Calculated properties

| compound | space group | theory | remark | E_f [eV atom⁻¹] | measured |
|---|---|---|---|---|---|
| Te2MoO9 | Cmmm | DFT (LDA) | doubtful: it includes the strain energy of another functional's geometry | -1.51 | - |
| YMnSi | P4/nmm | RPBE | doubtful: it includes the strain energy of another functional's geometry | -0.57 | - |
| HfTi2Cr2N5 | R3m | DFT-PBEsol | doubtful: it includes the strain energy of another functional's geometry | -1.58 | - |
| InGa2Al2P5 | Imm2 | SevenNet-l3i5 (machine-learned potential) | - | -0.47 | - |
| PbSiSb2 | R3m | PBE+D3(BJ) | - | 0.30 | - |
| HfZrV2O8 | Pm | DFT-PBEsol | - | -2.87 | - |
| Pb2TeS | P4/mmm | PET-OMat-S (machine-learned potential) | - | -0.41 | - |
| CoNi5Cu2Al8 | Cmmm | SCAN | doubtful: it includes the strain energy of another functional's geometry | -0.66 | - |
| Ni4GeSi3 | Pm | SevenNet-l3i5 (machine-learned potential) | - | -0.46 | - |
| SnHfSe4 | Cmmm | DFT-PBEsol | - | -0.66 | - |
| Ba2ZrTiO6 | P4mm | revPBE | doubtful: it includes the strain energy of another functional's geometry | -2.99 | - |
| PdPt5GeSi5 | Pm | DFT-PBE | - | -0.55 | - |
| Sn2CGe | Pmm2 | PBEsol+D3 | - | 0.60 | - |
| BaSrNb2O6 | P4/mmm | MS2 | doubtful: it includes the strain energy of another functional's geometry | -2.92 | - |
| Mg3InGaO6 | R3m | DFT-r2SCAN | doubtful: it includes the strain energy of another functional's geometry | -2.53 | - |
| Mo3Al5 | P4/mmm | MACE-MPA-0 (machine-learned potential) | - | -0.15 | - |
| Fe2Pt2Ni3 | I4/mmm | DFT-r2SCAN | doubtful: it includes the strain energy of another functional's geometry | -0.09 | - |
| SnTeO4 | Cmmm | DFT-PBEsol | - | -1.23 | - |
| MgGa2S2Se2 | C2 | DFT-PBE | doubtful: it includes the strain energy of another functional's geometry | -0.84 | - |
| benitoite (BaTiSi3O9) | - | MACE-MPA-0 (machine-learned potential) | - | -3.11 | - |
| ErScAuGa | F-43m | PET-OMat-S (machine-learned potential) | - | -0.69 | - |
| Al3P2As | P3m1 | DFT (LDA) | - | -0.56 | - |
| PtHg4 | Im-3m | PET-OMat-S (machine-learned potential) | - | -0.07 | formation enthalpy -82 kJ/mol (quoted) |
| PdAu4Cu3Sn4 | C2/m | PET-OMAD-S (machine-learned potential) | - | -0.18 | - |